Simulation summary

* CuP2 (space group P21/c): rev-vdW-DF2 (remark: not checked against measurements) formation energy from the elements (from solid Cu and black phosphorus) -0.1 eV/atom
* rock-salt NbC (space group Fm-3m): optB88-vdW//rev-vdW-DF2 (remark: not checked against measurements) formation energy from the elements -0.6 eV/atom; vs observed: formation enthalpy = -33 kcal/mol (NaCl type, 298 K)
* σ-Ta2Al (space group P42/mnm): optB88-vdW//rev-vdW-DF2 formation energy from the elements -0.2 eV/atom; vs observed: formation enthalpy = -34.2 kJ/mol (298 K, Knudsen effusion mass spectrometry)
* tungsten disilicide (WSi₂) (space group I4/mmm): RPBE on rescaled r2SCAN geometries formation energy from the elements -0.3 eV/atom; vs observed: formation enthalpy = -0.324 eV/atom (298 K)
* orthorhombic dimolybdenum carbide: rev-vdW-DF2 (remark: not checked against measurements) formation energy from the elements -0.2 eV/atom; vs observed: formation enthalpy = -52.3 kJ/mol, or -0.181 eV/atom (orthorhombic, 298 K)
* tantalum disilicide (TaSi₂) (space group P6₂22): DFT-r2SCAN formation energy from the elements -0.5 eV/atom; vs observed: formation enthalpy = -119.2 kJ/mol (298 K)
* ditantalum boride (Ta₂B) (space group I4/mcm): optB88-vdW//rev-vdW-DF2 (remark: not checked against measurements; has imaginary modes) formation energy from the elements -0.5 eV/atom
* Mo₃B₂ (space group P4/mbm): rev-vdW-DF2 (remark: not checked against measurements) formation energy from the elements -0.4 eV/atom
* Nb₅N₆ (space group P6₃/mcm): optB88-vdW//rev-vdW-DF2 (remark: not checked against measurements) formation energy from the elements -1.3 eV/atom
* Pd2Al (space group Pnma): RPBE//rev-vdW-DF2 (remark: counts from a falsely ferromagnetic state of an element) formation energy from the elements -0.8 eV/atom
* titanium diboride (TiB₂) (space group P6/mmm): r2SCAN+rVV10 on rescaled r2SCAN geometries formation energy from the elements -1.1 eV/atom; vs observed: formation enthalpy = -1.03 eV/atom (C32, hexagonal)
* RuZn3 (space group I4/mmm): r2SCAN+rVV10//rev-vdW-DF2 (remark: not checked against measurements) formation energy from the elements -0.2 eV/atom
* TiSi2 (space group Fddd): r2SCAN+rVV10 on rescaled r2SCAN geometries formation energy from the elements -0.6 eV/atom; vs observed: formation enthalpy = -160 kJ/mol (mass spectrometry)
* MnP-type nickel monosilicide: r2SCAN+rVV10//rev-vdW-DF2 formation energy from the elements -0.5 eV/atom; vs observed: formation enthalpy = -86.3 kJ/mol
* MoZn₆ (space group Fm3̄m): rev-vdW-DF2 (remark: not checked against measurements) formation energy from the elements 0.0 eV/atom
* TiTaN₂ (space group I4₁/amd), alloy with an ordered atomic arrangement: PBEsol on r2SCAN geometries formation energy from the elements -1.5 eV/atom
* Ti2N (space group P42/mnm): r2SCAN+rVV10 on rescaled r2SCAN geometries formation energy from the elements -1.5 eV/atom; vs observed: formation enthalpy = -397.4 kJ/mol (handbook value quoted as experimental)
* monoclinic zirconia (space group P2₁/c): r2SCAN+rVV10//rev-vdW-DF2 (remark: not checked against measurements) formation energy from the elements -3.8 eV/atom; vs observed: formation enthalpy = -1101 kJ/mol (monoclinic)
* sigma-phase Nb₂Al: RPBE//rev-vdW-DF2 formation energy from the elements -0.3 eV/atom
* B20 cobalt monosilicide: RPBE//rev-vdW-DF2 formation energy from the elements -0.6 eV/atom; vs observed: formation enthalpy = -100 kJ/mol (298 K)
* Ta₃Si (space group P4₂/n): RPBE//rev-vdW-DF2 formation energy from the elements -0.4 eV/atom; vs observed: formation enthalpy = -37 kcal/mol (298 K)
* Ti₃B₄ (space group Immm): optB88-vdW//rev-vdW-DF2 (remark: not checked against measurements) formation energy from the elements -0.9 eV/atom
* Ti7P4 (space group C2/m): RPBE//rev-vdW-DF2 (remark: not checked against measurements) formation energy from the elements (from solid Ti and black phosphorus) -1.1 eV/atom
* Sc3P (space group Pnma): optB88-vdW//rev-vdW-DF2 (remark: not checked against measurements) formation energy from the elements (from solid Sc and black phosphorus) -0.9 eV/atom